Calculated properties

1. PbHgS₂ in P3m1: LDA (remark: without LO-TO splitting) highest Γ-point phonon frequency 292 cm^-1
2. Te in P3121: GW (G0W0@LDA) calculated Eg 0.60 eV; vs observed: band gap 0.33 eV (0 K)
3. Fe₂Ga in Cmmm: MACE-MPA-0 (machine-learned potential) volume per atom 12.9 A^3/atom
4. Ga₂SbI in P6̄m2: r2SCAN (remark: doubtful: it includes the strain energy of another functional's geometry) ΔEf -0.06 eV atom⁻¹
5. W₃Mn₃B₄ in Amm2: MACE-MPA-0 (machine-learned potential) isotropic shear modulus μ (Hill approximation) 158.3 GPa, aggregate Young's modulus Y (VRH) 398.1 GPa
6. cubic BaZrO3 in Pm-3m, started as Amm2: LDA B0 175 GPa
7. HfNbN₂ in P6̄m2: r2SCAN volume per atom 11.1 A^3/atom
8. PdNi₃ in P4/mmm, -1.2% uniaxial deformation along [110]: revPBE density of states within about 0.2 eV of the Fermi energy 1.735 states/eV per atom, DOS spin polarization near EF -79.51 %, maximum atom-resolved spin moment 0.754 μB
9. TiGe in F4̄3m, at the lattice parameters of SnGe: MACE-MPA-0 (machine-learned potential) (remark: without LO-TO splitting) highest Γ-point phonon frequency 183 cm^-1
10. Ce₃ZrO₈ in C2/m, P = 10 GPa: SevenNet-l3i5 (machine-learned potential) lowest zone-center optical phonon frequency (negative if imaginary) 94.48 cm^-1
11. CaH₂ in P4₂/mnm, P = 16 GPa: LDA calculated Eg 1.03 eV
12. PbAl₂HfO₆ in R32: r²SCAN+rVV10 calculated Eg 2.79 eV
13. ordered In₀.₅Ga₀.₅S, 2D sheet, +1% uniaxial strain along the shortest lattice vector, other dimensions fixed: GLLB-SC reciprocal of the direction-averaged inverse hole effective mass 3.632 m_0
14. NbSiC2 in R3m, -1.5% uniaxial strain along [1-100]: PBE density of states within about 0.2 eV of the Fermi energy 0.461 states/eV per atom, mean carrier speed at the Fermi energy 3.454 10⁵ m/s
15. Mg2Cd3Zn3O8 in P3m1, -2.4% uniaxial strain along [0001]: PBEsol (remark: doubtful: the gap is so narrow that the bands may be inverted) reciprocal of the direction-averaged inverse hole effective mass 0.610 m_0
16. ordered GeS₀.₅Te₀.₅ in Pm: SCAN calculated Eg 0.21 eV
17. KNaZn₂F₆ in Fm3̄m: PBE a-axis lattice constant 8.193 Å, density 3.706 g/cc, mean distance to the closest neighbouring atom 2.218 Å, smallest first-neighbour distance of potassium 2.897 Å, first-shell K bond distance (max.) 2.897 Å
18. In3Al2P3As2 in Cm: PBEsol calculated lowest direct bandgap 0.890 eV
19. InAl2N3 in I-4m2, on the lattice of GaAl2N3: PET-MAD-S 1.6 (machine-learned potential) (remark: without LO-TO splitting) highest Γ-point phonon frequency 828 cm^-1
20. Hf6BiSb in P-6m2: PET-OMat-S (machine-learned potential) volume per atom 22.3 A^3/atom
21. EuCd2As2 in P-3m1: PBEsol maximum atom-resolved spin moment 6.590 μB
22. Ga₂Al₂P₃As in Amm2, -1.2% uniaxial deformation along [010]: PBEsol+D3 E_strained − E_unstrained 1.191 meV per atom, σ (uniaxial, tension positive) -1.502 GPa
23. Hf2VRh in P4/mmm: PBEsol density of states within about 0.2 eV of the Fermi energy 1.050 states/eV per atom, mean carrier speed at the Fermi energy 3.218 10⁵ m/s
24. SrNi2As2 in I4/mmm, +3% biaxial strain in the (001) plane, other dimensions held: PET-MAD-S 1.6 (machine-learned potential) lowest zone-center optical phonon frequency (negative if imaginary) -65.71 cm^-1
25. willemite-II Si₃N₄: PBE (remark: doubtful: it includes the strain energy of another functional's geometry) relative energy E_rel (reference: P31c structure) 97.10 meV per atom
26. VFe2Al in Fm-3m, -3% uniaxial strain along [001]: PBEsol density 7.135 g/cc, mean distance to the closest neighbouring atom 2.430 Å, smallest first-neighbour distance of aluminum 2.430 Å, first-shell Al bond distance (max.) 2.430 Å, average strain perpendicular to the loading direction 0.726 %
27. Li₂TaSbO₆ in R3̄: LDA+U me* 0.63 m_0
28. In₂Ga₂NSb₃ in R3m: MACE-MPA-0 (machine-learned potential) volume per atom 27.7 A^3/atom
29. rutile GeO₂ in P4₂/mnm: PBEsol stiffness matrix element C33 533.4 GPa, stiffness matrix element C44 142.2 GPa, Poisson's ratio (Voigt–Reuss–Hill average) 0.257, longitudinal sound speed in the polycrystalline material 8.152 km/s, polycrystalline transverse sound velocity 4.659 km/s, θD from elastic constants 729.7 K; vs observed: C33 599.4 GPa (rutile structure, 298 K), C44 161.5 GPa (single crystal, ultrasonics), Poisson's ratio 0.256 (rutile, 293 K, Hill average of single-crystal elastic constants, ultrasonic pulse), longitudinal speed of sound 8.56 km/s (rutile, 293 K, Hill average of single-crystal elastic constants, ultrasonic pulse), transverse speed of sound 4.9 km/s (rutile, 298 K), Debye temperature 773.3 K (rutile, 293 K, from elastic constants, Hill average of single-crystal elastic constants, ultrasonic pulse)
30. RhCoPt₂ in C2/m: PBEsol a-axis lattice constant 8.898 Å, b lattice parameter 2.695 Å, c-axis lattice parameter 4.661 Å, density 16.68 g/cc, mean distance to the closest neighbouring atom 2.658 Å, lattice angle β of the conventional cell 100.3 degrees
31. ordered Ge₀.₈₇₅Si₀.₁₂₅ in Amm2: revPBE volume per atom 24.1 A^3/atom
32. L10 MnNi in P4/mmm, at 9 GPa: PBE (remark: doubtful: the run may have ended in a false, metastable or unconverged electronic or spin state) relative change in volume ΔV/V0 -5.306 %